Simulation summary

Measurements on unstrained ScB2 (P6/mmm) find a band gap of 0 eV (a metal, no gap). According to DFT (PBE), AlB2-type scandium diboride (+1.6% (10-10) biaxial strain, out-of-plane dimension fixed) has a theoretical band gap of 0.00 eV. According to DFT (PBEsol), MgPdBi (space group No. 216) has a theoretical band gap of 0.00 eV. At the r2SCAN meta-GGA level, K2MgCl4 (space group No. 139) shows a theoretical band gap of 5.71 eV. According to HSE06@PBE, ordered K0.5Na0.5H (space group No. 123) has a theoretical band gap of 3.48 eV. At the WC level, Ga2Cu (space group P-3m1) (on the lattice of Al2Cu) shows a theoretical band gap of 0.00 eV. When unstrained CdS (sphalerite, F-43m) is measured, the band gap is 2.42 eV (298 K). At the DFT-LDA level, zinc-blende CdS (space group F-43m) (+1% biaxial strain in the (111) plane) shows a theoretical band gap of 0.79 eV. At the DFT-LDA level, antifluorite lithium selenide (ε_biax = +2% in the (111) plane) shows a theoretical band gap of 2.74 eV. According to HSE06 hybrid DFT, InScN2 (space group P-4m2) has a theoretical band gap of 2.38 eV. As measured, TiAl3 (phase not stated) at ambient pressure has a band gap of 0 eV (metallic, no gap). According to r2SCAN meta-GGA, D022 titanium trialuminide (at a pressure of 3 GPa) has a theoretical band gap of 0.00 eV. In experiments on KBiS2 (R-3m), the band gap is 1.55 eV (powder, diffuse reflectance). According to GW (G₀W₀@PBEsol), potassium bismuth sulfide (space group No. 166) has a theoretical band gap of 2.21 eV. In experiments on GaN (P63mc), the band gap is 3.39 eV (bulk). At the DFT-LDA level, wurtzite gallium(III) nitride shows a theoretical band gap of 1.95 eV. At the HSE06@PBE level, Na3OCl (space group No. 221) (ε_biax = +1.5% in the (001) plane) shows a theoretical band gap of 3.63 eV. According to GLLB-SC, Sc2AlN3 (space group No. 164) (ε_biax = +1% in the (10-10) plane) has a theoretical band gap of 1.84 eV. When unstrained AlAs (F-43m) is measured, the band gap is 2.17 eV (298 K). At the PBEsol+D3(BJ)+SOC level, zinc-blende aluminum arsenide (space group No. 216) (ε_[111] = +1%, uniaxial) shows a theoretical band gap of 1.20 eV. According to DFT (PBEsol), epsilon-zirconium dihydride (space group No. 139) (uniaxial strain ∥ [100]: -3.6%, transverse dimensions constant) has a theoretical band gap of 0.00 eV. At the GW (G₀W₀@PBE) level, bismuth oxyselenide (space group No. 139) (ε_biax = +1.5% in the (001) plane) shows a theoretical band gap of 0.88 eV.